## zinc tungstate [C2/c], at a temperature of 300 K
r²SCAN+rVV10 results
lattice thermal conductivity (a): 9.7 W/(m K)
lattice thermal conductivity (b): 1.4 W/(m K)
lattice thermal conductivity (c): 9.4 W/(m K)
experimental value: ZnWO4 (P2/c): thermal conductivity 3.17 W/(m K) (along b, 300 K, steady-state longitudinal heat flow), thermal conductivity 4.54 W/(m K) (along c, 300 K, steady-state longitudinal heat flow)